Simulation summary

When O5Ra2W in No. 33 (temperature: 300) is calculated with Boltzmann equation in r²SCAN, the average lattice thermal conductivity at room temperature (r2SCAN) is 1.32 W/(m·K), the smallest eigenvalue of the κ_L tensor at room temperature (r2SCAN-BTE) is 0.94 W/(m·K), the lattice thermal conductivity anisotropy ratio κ_max/κ_min at room temperature (BTE, r2SCAN) is 2.09, the mean ratio of phonon line width to phonon frequency at room temperature (DFT-BTE, r2SCAN) is 3.5 % and the proportion of κ_L due to wave-like phonon tunnelling at room temperature (Boltzmann equation, r2SCAN) is 25 %.
We ran r²SCAN on AlGaO4Si in No. 33 and found that its magnetic moment is 0.0 μB/atom.
When H3NaNi in No. 221 is calculated with r²SCAN, the magnetic moment is 0.0 μB/atom.
We ran r²SCAN on ClNZn2 in No. 33 and found that its calculated min. direct gap is 2.62 eV. Experimentally, ClNZn2 (Pna21) has a band gap of 3.21 eV.
We ran HSE06 on Cu4Se4Ti in No. 215 and found that its calculated min. direct gap is 2.28 eV. Experiment gives it a smallest direct gap of 1.35 eV (cubic, Cu-disordered, powder, UV-Vis spectrophotometry).
When MoCoP2 in P63/mmc is calculated with r²SCAN, the magnetic moment is 0.0 μB/atom.
When CuLiP2Th in No. 156 is calculated with HSE06, the calculated band gap is 1.0 eV.
We ran r²SCAN on RbCuBeSe2 in I-4m2 and found that its magnetic moment is 0.0 μB/atom.
We ran r²SCAN+rVV10 on β-SeO2 in Pmc21 and found that its ρ is 4.41 g/cc and its atomization energy per atom is 3.55 eV per atom. Experimentally, SeO2 (selenolite, P42/mbc) has a density of 4.162 g/cm³.
We ran r²SCAN on Al2Ni in No. 225 and found that its electrical resistivity of a square nanowire 8 nm wide at room temperature (r2SCAN) is 13.9 μΩ-cm.
We ran r²SCAN on demicheleite-(I) (bismuth sulfide iodide) in No. 62 and found that its optical permittivity ε_opt is 8.69.
We ran r²SCAN on antiperovskite Ca3NPb and found that its enthalpy of formation is -0.9 eV per atom.
When Ga2In2Ra in No. 139 is calculated with PBEsol, the ρ is 7.55 g/cc and the N(E_F) is 0.21 per eV per atom.
We ran r²SCAN+rVV10 on AuO3V in No. 12 and found that its static dielectric constant ε_0 is 10.
We ran r²SCAN+rVV10 on CdI2-type GeI2 in P-3m1 and found that its ρ is 5.09 g/cc, its formation energy ΔE_cp relative to the most competing phases is -42 meV atom⁻¹ and its atomization energy per atom is 2.63 eV per atom. Measurements on it find a cohesive energy of 2.31 eV per atom (heats of formation).
We ran r²SCAN on Ta2Ni3Pt3 in P21/m and found that its root mean square Fermi velocity is 2.74 10⁵ m/s.
We ran r²SCAN+U on F6K2MgZn in No. 225 and found that its ρ is 3.62 g/cc.
We ran a symmetry test for piezoelectricity on Br2H12MgSr6 in No. 147 and found that its largest ratio of the squared effective piezoelectric coefficient e31,f to the absolute permittivity is 0.0 GPa, its hydrostatic piezoelectric coefficient d_h is 0.0 pC/N, its largest shear piezoelectric strain constant is 0.0 pC/N and its maximum thickness-shear electromechanical coupling coefficient k² is 0.0 %.
We ran HSE06 on RaAsS3 in C2/m and found that its calculated band gap is 2.6 eV.
We ran r²SCAN+rVV10 on ThOsBe in P4/nmm and found that its ρ is 13.07 g/cc, its formation energy ΔE_cp relative to the most competing phases is 86 meV atom⁻¹, its atomization energy per atom is 6.52 eV per atom and its N(E_F) is 0.45 per eV per atom.
When palladium hydride (PdH) in No. 216 is calculated with r²SCAN, the ρ is 9.53 g/cc, the formation energy ΔE_cp relative to the most competing phases is -39 meV atom⁻¹ and the N(E_F) is 0.22 per eV per atom.
We ran r²SCAN+rVV10 on Ba2O6SnTi in No. 225 and found that its electron effective mass m* is 3.58 m_0.
When NbSe4Tl3 in No. 217 is calculated with HSE06, the calculated band gap is 2.6 eV.
When Ru2AlSi in Fm-3m is calculated with PBEsol, the phonon-limited electrical resistivity at room temperature in the lowest-resistivity direction is 6.74 μΩ-cm, the resistivity anisotropy ρ_max/ρ_min is 1.00 and the ρ(300 K) for 8 nm × 8 nm wire is 15.7 μΩ-cm.